Na2SrAl4Si4O16 (Iba2): theory against experiment

Density
- calculated, r²SCAN: 2.91 g/cm³
- measured: 2.95 g/cm³ (stronalsite, minor Ba present, specific gravity)
- measured: 2.943 g/cm³ (stronalsite, minor Ba present, X-ray cell)

Volume
- calculated, r²SCAN: 12.88 Å³/atom
- measured: 12.84 Å³/atom (diffraction)